Simulation summary

1. PtAg (Fd-3m): PET-MAD-S 1.6 (machine-learned potential) mean atomic volume 16 Å3/atom
2. Ca2SnO4 (Pbam): DFT (PBEsol) mean atomic volume 13 Å3/atom; vs observed: volume = 13.02 Å³/atom (diffraction)
3. CaMgV4O10 (Amm2): DFT (PBEsol) mean atomic volume 13 Å3/atom
4. Ir4Rh5Ni (P4/mmm): r2SCAN meta-GGA mean atomic volume 14 Å3/atom
5. ZrPd2NiGe2 (P-4m2): SevenNet-l3i5 (machine-learned potential) mean atomic volume 16 Å3/atom
6. Mn3FeNi4 (I4/mmm): SevenNet-0 (machine-learned potential) (remark: doubtful: it relaxed to a cell whose proportions differ from the given one's by over 8%) mean atomic volume 12 Å3/atom
7. GaAl5As4Sb2 (P3m1): MS0 mean atomic volume 25 Å3/atom
8. rhombohedral S (R-3), at 1 GPa: DFT-LDA mean atomic volume 19 Å3/atom; vs observed: S (R-3) at ambient pressure: volume = 23.56 Å³/atom (183 K, diffraction)
9. LiGeBiSe3 (P3m1): MACE-MPA-0 (machine-learned potential) mean atomic volume 24 Å3/atom
10. AgHgAl2O4 (P-6m2): DFT-LDA mean atomic volume 11 Å3/atom
11. K2CdSiTe4 (Fmm2), +0.75% biaxial strain in the (010) plane: PET-OMAD-S (machine-learned potential) mean atomic volume 32 Å3/atom
12. UBi2O6 (P-3m1), +1.5% biaxial strain in the (0001) plane: DFT (PBEsol) mean atomic volume 14 Å3/atom
13. Pt3Fe3Cu2 (Cmmm): PET-OMat-S (machine-learned potential) mean atomic volume 14 Å3/atom
14. D03 triiron aluminide, -2.4% uniaxial strain along [111]: HSE06 hybrid DFT (remark: doubtful: the cells may be in different spin or electronic states, so their differences needn't come from the stated change) mean atomic volume 13 Å3/atom
15. TiAgAl3 (P3m1), at 5 GPa: EAM (force field) mean atomic volume 18 Å3/atom
16. MgHg2Zn3Te6 (Pmm2): PET-OMAD-S (machine-learned potential) mean atomic volume 31 Å3/atom
17. RuBi2O6 (C2/m), -1.6% biaxial strain in the (100) plane: r2SCAN meta-GGA mean atomic volume 13 Å3/atom
18. NaBrF2 (R-3m), at 15 GPa: PET-MAD-S 1.6 (machine-learned potential) mean atomic volume 14 Å3/atom
19. CaLiBi (P6_3/mmc): rMS-RPBEl mean atomic volume 27 Å3/atom
20. TaSiC2 (P-4m2): r2SCAN meta-GGA mean atomic volume 12 Å3/atom
21. Ti2CoPd2Si4 (P-3m1), +0.8% uniaxial strain along [11-20]: HISS mean atomic volume 15 Å3/atom
22. AgAlO2 (P63/mmc), +2.4% biaxial strain in the (11-20) plane: r2SCAN meta-GGA mean atomic volume 11 Å3/atom; vs observed: unstrained AgAlO2 (P63/mmc): volume = 11.09 Å³/atom (diffraction)
23. In5AlP5Sb (Pmm2): GFN1-xTB (tight binding) mean atomic volume 26 Å3/atom
24. C10H10Cl4N2Pt (C2/m): HSE06+D3(BJ) mean atomic volume 11 Å3/atom; vs observed: volume = 11.74 Å³/atom (173 K, diffraction)
25. Eu2BiSb2 (Immm): MACE-MPA-0 (machine-learned potential) mean atomic volume 32 Å3/atom
26. Au3InSb2 (Cmcm): DFT (PBEsol) mean atomic volume 23 Å3/atom
27. Al4BN4Sb (R3m): MACE-MPA-0 (machine-learned potential) mean atomic volume 12 Å3/atom
28. ordered TiSi0.5Ge0.5O4 (Pmma): SevenNet-0 (machine-learned potential) mean atomic volume 10 Å3/atom
29. ordered Zr0.5Ti1.5Ni2InSb (C2): DFT (PBEsol) mean atomic volume 17 Å3/atom
30. BaFeRhO6 (P312): DFT-LDA mean atomic volume 13 Å3/atom
31. V2SnO6 (C2/c): MACE-MPA-0 (machine-learned potential) mean atomic volume 12 Å3/atom
32. Y3MnAl3Sn2 (P-62m): DFT (PBEsol) mean atomic volume 21 Å3/atom